Simulation summary

When LiCaP (Pnma) is calculated with r²SCAN, the modulus of rigidity (G) is 40 GPa and the Young's modulus is 95 GPa.

When NaMnVO4 (Pnma) is calculated with derived from displacements and Berry phases for the dielectric response (r2SCAN+U), the lowest polar phonon frequency is 61 cm-1.

Measurements on Na2U2O7 (phase not stated) find a formation enthalpy of -3.0187 eV/atom (powder, 298.15 K, solution calorimetry). We ran r²SCAN on Na2U2O7 (C2/m) and found that its E_f is -3.02 eV atom⁻¹.

We ran r²SCAN on Lu5Co2B6 (R-3m) and found that its intermediate-to-maximum principal plasma frequency ratio is 1, its solar absorptivity of a planar surface is 52 %, its visible light transmittance of a film 10 nm thick is 21 %, its localised surface plasmon Q factor (−ε_1/ε_2) for 633 nm light is 0.00, its optical reflectance for 633 nm light is 43 % and its polarization-dependent reflectance difference (633 nm) is 2 points.

In experiments on AlSb (F-43m), the volume is 28.86 Å³/atom (diffraction). We ran r2SCAN+rVV10 on AlSb and found that its V/N is 29.2 Å³ per atom.

We ran Boltzmann equation in r2SCAN+rVV10 on Ag2HgSiTe4 (I-42m) and found that its ratio of coherence conductivity κ_c to total lattice thermal conductivity κ_L at 300 K (BTE with the r2SCAN functional) is 22.77 %, its lattice thermal conductivity anisotropy ratio κ_max/κ_min at 300 K (BTE, r2SCAN) is 1.20, its lowest directional κ_L at 300 K (r2SCAN, phonon BTE) is 0.40 W/(m·K), its average relative linewidth ⟨Γ/ω⟩ at 300 K from the r2SCAN phonon Boltzmann equation is 7.14 % and its average lattice thermal conductivity at 300 K (r2SCAN+rVV10) is 0.50 W/(m·K).

When Zn(N3)2 (C2) is calculated with G₀W₀@r2SCAN, the calculated smallest vertical QP gap minus fundamental QP gap (G₀W₀ without e–h interaction) is 0.00 eV.

We ran r²SCAN on YSc3Ni4 (R-3m) and found that its E_f is -0.41 eV atom⁻¹.

In the lab, SrSb2O6 (P-31m) shows a band gap of 5.0 eV (powder, optical). We ran evGW0 on PbSb2O6-type SrSb2O6 (P-31m) and found that its calculated E_gap is 6.06 eV.

We ran r²SCAN on CaCd4O5 (P-6m2) and found that its volumetric mass density is 6.11 g/cm3, its decomposition energy ΔE_d (compound minus competing phases) is 64 meV/atom and its cohesive energy is 3.64 eV atom⁻¹.

We ran r2SCAN+rVV10 on the (0001) surface of Th5CoSb3 (P63/mcm) and found that its E_surf is 1.32 J m-2.

We ran r2SCAN+DMFT at 600 K with no U on the anions and a fixed double counting on Li3V2(HPO4)2(PO4)2 (P1) (double counting: fixed, bands: r2scan, kelvin: 600, wavelength: 633) and found that its DMFT-calculated reflectivity R at λ = 633 nm is 11 %, its DMFT absorption coefficient at 633 nm is 0.4 per μm, its threshold energy hν for an absorption coefficient of 5 per μm (insulator, DMFT) is 2.6 eV and its solar absorptance α_s of the 200 nm insulating film (DMFT) is 25 %.

In experiments on BaCuTeF (P4/nmm), the band gap is 2.3 eV (298 K, bulk sample). When BaCuTeF (P4/nmm) is calculated with HSE06, the calculated E_gap is 1.94 eV.

When Hf3TaC4 (R-3m) is calculated with r²SCAN, the E_f is -1.01 eV atom⁻¹.

When MnP-type PtGe is calculated with r²SCAN, the hyperbolic bandwidth is 0.00 eV, the chroma √(a*² + b*²) is 3, the L* colour parameter is 77, the a* (redness/greenness) is -2, the b* value is -3 and the smallest eigenvalue of the plasma frequency tensor is 4.21 eV.

Experimentally, Bi3SbO7 (P-1) has a volume of 14.88 Å³/atom (diffraction). We ran r²SCAN on Bi3SbO7 (Cmcm) and found that its V/N is 14.7 Å³ per atom.

When Ca5Sn2As6 (Pbam) is calculated with r2SCAN with the gap of HSE06, with independent particles, the thin-film extinction coefficient (k) at λ = 248 nm is 2.41 and the refractive index n of the film at 248 nm is 2.35.

We ran r2SCAN+rVV10 on NaMn3I8 (R-3m) and found that its E_f is -0.82 eV atom⁻¹.

When NbMnSi (P-62m) is calculated with Meep, on r2SCAN, the dense-line contrast of the mask is 96.2 % and the mask-induced best-focus difference between two pitches is 6.1 nm.

We ran r2SCAN's bands fitted to HSE06's (with spin-orbit coupling) on SrGa2As2 (P2/m) and found that its band-gap energy of the bands employed, from HSE06 with spin-orbit coupling (SOC) is 0.83 eV.

We ran r2SCAN+rVV10 on Pd3AgBi(20-1) surface (P21/m) and found that its electron work function is 4.65 eV.

Experiment gives AgAlSe2 (I-42d) a band gap of 2.7 eV (powder, diffuse reflectance). When chalcopyrite AgAlSe2 (I-42d) is calculated with DD-r2SCANH with spin-orbit coupling, the calculated E_gap is 2.72 eV.

When SrLaMnNbO6 (Pc) is calculated with r²SCAN, the maximum local magnetic moment is 4.13 μB, the μ_0M_s is 0.00 T and the energy of the lowest non-ferromagnetic order relative to the ferromagnetic state is -12 meV per magnetic atom.

When Ag2CuAsSe4 (I-4) is calculated with HSE06, the calculated E_g (direct) is 0.41 eV.